DFT results

Pt2NiB3 [C2/m, monoclinic] was studied in PET-OMat-S (machine-learned potential), where its volume equals 10.9 A^3/atom.
Within LDA, CdPb4Se2Te3 [R3m, rhombohedral] is found to have a volume of 28.9 A^3/atom.
Within LDA, WPbF6 [P312, trigonal] (remark: doubtful: it relaxed to a cell whose proportions differ from the given one's by over 8%) is found to have a volume of 15.5 A^3/atom.
Within MACE-MPA-0 (machine-learned potential), K2SiH6 [Fm-3m] is found to have a volume of 13.4 A^3/atom.
CsNaZnS2 [I-4m2] was studied in PBEsol0, where its volume equals 24.8 A^3/atom.
AuAg2Pd6Mg3 [C2/m, monoclinic] was studied in r2SCAN, where its volume equals 15.8 A^3/atom.
Within MS-B86bl, MoVN [P4/nmm, tetragonal] is found to have a volume of 11.1 A^3/atom.
PtCa2Se [P4/mmm, tetragonal] was studied in PET-MAD-S 1.6+D3(BJ) (machine-learned potential), where its volume equals 24.7 A^3/atom.
half-Heusler NiYSb was studied in PET-OMat-S (machine-learned potential), where its volume equals 21.4 A^3/atom. Measurements on it find a volume of 20.96 Å³/atom (diffraction).
Within WC, CaBaS2 [R-3m, rhombohedral] ((0001) in-plane biaxial strain of -0.8%) is found to have a volume of 26.8 A^3/atom.
Within PET-OMAD-S (machine-learned potential), SnY2Se4 [C2/m, monoclinic] is found to have a volume of 28.7 A^3/atom.
Ag5W [R32, rhombohedral] was studied in LDA, where its volume equals 15.9 A^3/atom.